* Si₃H, atomically thin sheet, Br-terminated in place of the outermost H: LDA ionization energy 5.28 eV
* MgIn3 (space group I4/mmm): LDA electronic density of states near the Fermi level (within about 0.4 eV) 0.454 states/eV per atom
* In₆As₂SbP₃ (space group Cm, monoclinic): PET-OMat-S (machine-learned potential) enthalpy of formation 0.00 eV/atom
* Ge4Si (space group C2/m): GGA-PBE enthalpy of formation 0.02 eV/atom
* α-GeS (space group Pnma), As substituting for S, 1 in 16: GGA-PBEsol cell parameter a 10.27 angstrom, b-axis length 3.651 angstrom, unit-cell parameter c 4.181 angstrom, average bond length at the dopant site (3 nearest neighbors) 2.537 angstrom, lattice volume change on a per-atom basis 0.009 %
* ordered Sn₀.₅Ge₀.₅S₂ (space group I4₁/a, tetragonal), atomically thin sheet, 1L: LDA cleavage energy 0.23 J m⁻²
* graphite (carbon) (space group P6₃/mmc, hexagonal): rev-vdW-DF2 mean atomic volume 8.7 Å^3/atom; vs experiment: volume 8.82 Å³/atom (diffraction)
* AlCu (space group P6̄m2, hexagonal), (112̄0)-oriented surface, 5.5 Å thin film: GGA-PBEsol work function φ 4.09 eV
* InGaAl₂As₂Sb₂ (space group Fmm2, orthorhombic): GGA-PBE bulk modulus B 52 GPa
* Mg₂Hg₂ZnTe₅ (space group Cm, monoclinic), (010)-oriented surface, 6.8 Å thin film: WC (remark: doubtful: it includes the strain energy of another functional's geometry) γ_surf 0.33 J m⁻²
* scandium aluminate (ScAlO₃) (space group R3c, rhombohedral): SevenNet-l3i5 (machine-learned potential) arithmetic mean of the Voigt and Reuss shear moduli 95.96 GPa, Young's modulus E in the Hill approximation 245.4 GPa, C11 356.6 GPa, C12 164.0 GPa, C13 103.0 GPa, C33 254.6 GPa; vs experiment: ScAlO3 (perovskite, Pnma): shear modulus 140 GPa (isotropic aggregate value)
* NbSiC₂ (space group P3m1, trigonal), Sb substituting for Nb (Sb_{Nb}) (site 1 of 2), 1 in every 8 substituted: GGA-PBEsol electronic density of states near the Fermi level (within about 0.4 eV) 0.364 states/eV per atom
* hexagonal diamond silicon, (0001)-oriented surface, H-terminated 9.5 Å slab: HSE06@PBE calculated lowest direct bandgap 2.172 eV; vs experiment: bulk Si (Fd-3m): smallest direct gap 3.4 eV (298 K, at Γ)
* TiNbCN (space group C2/m), (010) surface, 7.7 Å film: PET-MAD-S 1.6 (machine-learned potential) γ_surf 3.21 J m⁻²
* CoAg (space group P6̄m2, hexagonal), (112̄0)-oriented surface, 5.3 Å thin film: GGA-PBEsol mean nearest-neighbour distance 2.401 angstrom, geometric slab thickness excluding atomic radii 4.261 angstrom, shortest interatomic contact 2.189 angstrom
* LaAu₃ (space group P6₃/mmc, hexagonal), (0001)-oriented surface, 4.7 Å thin film: GGA-PBEsol γ_surf 1.10 J m⁻²
* ZrTiS₂Se₂ (space group Pm, monoclinic), atomically thin sheet, 1L: r²SCAN (remark: doubtful) electron affinity (EA) 5.50 eV
* Zn₈La₄C₄As₃P (space group I4mm, tetragonal): GGA-PBE mean atomic volume 19.1 Å^3/atom
* Ni₂Cu₃ (space group C2/m, monoclinic), (100)-oriented surface, 3.6 Å thin film: r2SCAN+rVV10 (remark: doubtful: it includes the strain energy of another functional's geometry) γ_surf 2.38 J m⁻²
* hexagonal La2O2S (space group P-3m1), (11-20) surface, 10.2 Å film: GGA-PBE γ_surf 0.86 J m⁻²
* KO₄Cl (space group Pnma, orthorhombic), (001)-oriented surface, 3.7 Å thin film: PBE+D3 ionization energy 7.22 eV
* MnSO4 (space group Cmcm): rSCAN calculated VBM–CBM gap 2.54 eV
* ordered In₀.₇₅Al₀.₂₅P (space group Pmm2, orthorhombic), neutral Al vacancy (V_{Al}), calculated in a cell of 32 atoms: HSE calculated widest band gap in the vicinity of the Fermi level 0.935 eV, calculated E_LUMO − E_HOMO 0.292 eV, net spin magnetization integrated over the cell 3 Bohr magnetons, maximum site-projected spin moment 0.276 Bohr magnetons; vs experiment: In0.75Al0.25P (alloy, P63mc): band gap 2.05 eV (nanostructure, 300 K, cathodoluminescence)
* HfWN₂ (space group P6̄m2, hexagonal), neutral Hf vacancy (V_{Hf}), calculated in a cell of 36 atoms: GGA-PBE electronic density of states near the Fermi level (within about 0.4 eV) 0.216 states/eV per atom